Computed values

TlPb2BiTe4 (space group Cmmm) / r2SCAN+rVV10 / mean atomic volume: 34.4 Å³/atom
BeP2O6 (space group P43212, No. 96) / r²SCAN / mean atomic volume: 11.7 Å³/atom [observed: BeP2O6 (P21/c): volume = 11.51 Å³/atom (diffraction)]
AlTaO4 (space group P21/c, No. 14) / r²SCAN / mean atomic volume: 10.3 Å³/atom [observed: AlTaO4 (C2/m): volume = 11.73 Å³/atom (diffraction)]
CaLaBe4C4 (space group P4/mmm) / r²SCAN / mean atomic volume: 10.3 Å³/atom
LaNiP (space group P63/mmc) / r²SCAN / mean atomic volume: 19.1 Å³/atom
Li2ZnTiO4 (space group I-4) / r²SCAN / mean atomic volume: 11.2 Å³/atom
CsInSnTe4 (space group I-4, No. 82) / r²SCAN / mean atomic volume: 44.2 Å³/atom
Lu2Pd2In (space group P4/mbm, No. 127) / r²SCAN / mean atomic volume: 20.8 Å³/atom
ordered Mg0.5Zn0.5O (space group I41/amd, No. 141) / HSE / mean atomic volume: 9.5 Å³/atom
Mn2O3 (space group R-3, No. 148) / HSE / mean atomic volume: 10.2 Å³/atom [observed: Mn2O3 (Ia-3): volume = 10.44 Å³/atom (diffraction)]
NaLuGeS4 (space group P21, No. 4) / r²SCAN / mean atomic volume: 23.7 Å³/atom
RbPd2As2 (space group Cmcm, No. 63) / r2SCAN+rVV10 / mean atomic volume: 24.3 Å³/atom
KBiTi2O6 (space group R3, No. 146) / r²SCAN / mean atomic volume: 12.4 Å³/atom
CaTm2S4 (space group Pnma) / r²SCAN / mean atomic volume: 22.9 Å³/atom
MgHgIn (space group Imm2, No. 44) / r²SCAN / mean atomic volume: 22.9 Å³/atom
BiCuO2 (space group C2/m) / GGA-PBEsol / mean atomic volume: 16.8 Å³/atom
Ir3Zn2Ge (space group P-3m1) / r²SCAN / mean atomic volume: 13.6 Å³/atom
Cs4MgIBr5 (space group Cc, No. 9) / r²SCAN / mean atomic volume: 42.6 Å³/atom
KCuTe2 (space group P4/nmm, No. 129) / LDA / mean atomic volume: 26.9 Å³/atom
NdIrPt2Be2 (space group Cccm, No. 66) / r2SCAN+rVV10 / mean atomic volume: 15.0 Å³/atom
KCu6Se5 (space group P-4m2) / r²SCAN / mean atomic volume: 19.7 Å³/atom
MgH3SCl3 (space group Pm, No. 6) / r²SCAN / mean atomic volume: 16.2 Å³/atom
K2Te2 (space group Immm) / r2SCAN+rVV10 / mean atomic volume: 43.1 Å³/atom [observed: K2Te2 (P63/mmc): volume = 42.70 Å³/atom (diffraction)]
ThPtPo (space group P4/nmm, No. 129) / r²SCAN / mean atomic volume: 28.2 Å³/atom
YCl3 (space group C2/m, No. 12) / r2SCAN+rVV10 / mean atomic volume: 30.0 Å³/atom [observed: volume = 31.05 Å³/atom (diffraction)]
MgAuIn (space group P-62m) / r²SCAN / mean atomic volume: 20.4 Å³/atom
SrMgBi2 (space group I4/mmm, No. 139) / r2SCAN+rVV10 / mean atomic volume: 31.5 Å³/atom
HgReO4 (space group P-1) / r²SCAN / mean atomic volume: 17.6 Å³/atom
rhombohedral Al4C3 / r²SCAN / mean atomic volume: 11.4 Å³/atom [observed: volume = 11.42 Å³/atom (diffraction)]
CaAgBi (space group P63mc, No. 186) / r²SCAN / mean atomic volume: 26.6 Å³/atom
Ba2AcN2Cl (space group Cm, No. 8), spin-paired calculation / r2SCAN+rVV10 / mean atomic volume: 24.9 Å³/atom
KC2O3F3 (space group Pm, No. 6) / r²SCAN / mean atomic volume: 15.4 Å³/atom